Simulation summary

With PET-OMat-S (machine-learned potential), we obtain for Ag₂Cl₆GaNa in R3 an average volume per atom of 23.9 Å3/atom. With CHGNet 0.3.0 (machine-learned potential), we obtain for Cs₂F₆KMo in Fm3̄m an average volume per atom of 20.8 Å3/atom. With DFT (PBEsol), we obtain for TaNb2Au6Pb3 in Cmmm a Debye temperature from elastic wave velocities of 164.1 K. With r2SCAN-L, we obtain for AgAlO₅S in C2/c an average volume per atom of 11.1 Å3/atom. With DFT (PBEsol), we obtain for V4Rh4Ga2BiSb in I-4 an arithmetic mean of the Voigt and Reuss shear moduli of 48.86 GPa, a Young's modulus (Voigt–Reuss–Hill average) of 133.2 GPa, an elastic modulus C11 of 221.0 GPa, an elastic modulus C12 of 135.5 GPa and an elastic modulus C13 of 133.4 GPa. Calculations on C₈Ge₃Si₅ in P3m1 with PET-MAD-S 1.6 (machine-learned potential) (remark: without LO-TO splitting) yield a highest-frequency Γ mode without LO–TO splitting of 888 cm^-1. With HSE06 hybrid DFT, we obtain for MoO₁₂W₃ in Pm a distance from tungsten to the closest atom in its first coordination shell of 1.744 Å. With BEEF-vdW, we obtain for F₆SrW in P312 a B0 of 29 GPa. Calculations on lithium niobite (LiNbO₂) (+0.8% biaxial strain in the (11-20) plane) with DFT (PBEsol) yield an average volume per atom of 9.5 Å3/atom. In experiments on unstrained LiNbO2 (P63/mmc), the volume is 9.66 Å³/atom (diffraction). With BEEF-vdW, we obtain for Ge₂KLaO₆ in Imm2 a formation enthalpy of -2.07 eV/atom. Calculations on Al₂Sc₃Zn in P4/mmm with r2SCAN meta-GGA yield an average volume per atom of 19.0 Å3/atom. With r2SCAN meta-GGA, we obtain for AuGeYZn₂ in I4mm a density ρ of 8.691 g/cm³, an average nearest-neighbor distance ⟨dNN⟩ of 2.647 Å, a lattice parameter along the a axis of 4.035 Å, a c-axis lattice parameter of 11.48 Å and a ⟨d⟩ from the Y site to its 16 NNs of 3.317 Å. With BEEF-vdW, we obtain for NbNi₂ in P6/mmm an average volume per atom of 13.3 Å3/atom. With HSE12s, we obtain for Mo₃Nb₅ in P4/mmm (remark: without LO-TO splitting) a highest-frequency Γ mode without LO–TO splitting of 259 cm^-1. Calculations on GeINaO₆ in P312 (-3% biaxial strain in the (0001) plane) with HSE06 hybrid DFT yield a strain component in the direction normal to (0001) of 2.069 %. Calculations on AuCHf₂ in R3m (on the lattice of Nb2AuC) with r2SCAN meta-GGA yield a density of states within about 0.2 eV of the Fermi energy of 0.792 states/eV per atom, an average vF of 3.221 10⁵ m/s, a directionally averaged bare plasma frequency of 4.830 eV, an ab-plane unscreened plasma frequency of 5.511 eV, a Drude plasma frequency for light polarized along c of 3.039 eV and a product of resistivity and electron mean free path, averaged over directions of 9.331 10⁻¹⁶ Ω m². Calculations on YRh2NiB in P4/mmm with PET-MAD-S 1.6 (machine-learned potential) (remark: without LO-TO splitting) yield a highest-frequency Γ mode without LO–TO splitting of 525 cm^-1. Calculations on K2NaLiTeSe in I212121 with DFT-LDA yield an average volume per atom of 27.6 Å3/atom. With r2SCAN meta-GGA, we obtain for C₆GeSi₅ in Pmm2 a formation enthalpy of -0.24 eV/atom. Calculations on BaBr₂HgO₂Pb in Cm with r2SCAN+rVV10 yield an average volume per atom of 24.5 Å3/atom. With DFT (PBEsol), we obtain for C₃Mo₂Ti₂ in C2/m (on the lattice of Ti2Cr2C3) (remark: without LO-TO splitting) a highest-frequency Γ mode without LO–TO splitting of 1025 cm^-1. With r2SCAN meta-GGA, we obtain for Ag₂BeSe₄Ti in I4̄ a lattice parameter along the a axis of 5.856 Å, a c-axis lattice parameter of 10.88 Å, a density ρ of 5.240 g/cm³, an average nearest-neighbor distance ⟨dNN⟩ of 2.363 Å, a distance from selenium to the closest atom in its first coordination shell of 2.238 Å and a maximum distance from Se to its first-shell neighbors of 2.666 Å. Calculations on Ag₂NiRu in Fm3̄m with DFT-LDA yield a net magnetization of 0.56 μ_B/atom. Calculations on H₄Lu₂Te in R3̄m with r2SCAN meta-GGA yield a Debye temperature from elastic wave velocities of 369.7 K. Calculations on Sn4SSe2Te in R3m (on the lattice of Ge4SSe2Te) with r2SCAN meta-GGA yield an average nearest-neighbor distance ⟨dNN⟩ of 2.869 Å and a Sn-site bond distance averaged over the first neighbor shell of 2.881 Å. With HSE06 hybrid DFT, we obtain for Cu₂O₂Se₂Sr₂Zn in I4/mmm a calculated band-gap energy of 1.88 eV. Experiment gives it a band gap of 2.16 eV (powder, diffuse reflectance). With DFT-LDA, we obtain for InBNP in Pmc21 an average volume per atom of 13.3 Å3/atom. With DFT (PBEsol), we obtain for C₃Si₅ in Amm2 a calculated band-gap energy of 0.00 eV. Calculations on CuAgB2S2Se2 in C2 with r2SCAN+D4 yield a mh* (harmonic average over directions) of 0.793 m₀, a max. Γ phonon freq. (computed cell) of 648.2 cm^-1 and an energy of mixing ΔE_mix (reference states: CuBSSe and AgBSSe, both in space group I212121) of 32.16 meV atom⁻¹. Calculations on Br₃CsMg in P6₃/mmc with DFT (PBEsol) yield an arithmetic mean of the Voigt and Reuss shear moduli of 5.31 GPa, a Young's modulus (Voigt–Reuss–Hill average) of 14.20 GPa, an elastic modulus C11 of 26.87 GPa, an elastic modulus C12 of 9.04 GPa and an elastic modulus C13 of 4.18 GPa. With PET-MAD-S 1.6 (machine-learned potential), we obtain for Al₃Ti₂W in Cmmm an average volume per atom of 15.7 Å3/atom. Calculations on AlNbPd in I4mm with DFT (PBEsol) yield a lowest optical phonon frequency at Γ (imaginary shown as negative) of 143.8 cm^-1, an ab-plane electron-phonon resistivity at 300 K of 11.48 μΩ·cm, a phonon contribution to the c-axis resistivity at 300 K of 14.49 μΩ·cm, an electron-phonon interaction constant lambda of 0.184 and a mean free path of electrons at 300 K of 15.80 nm.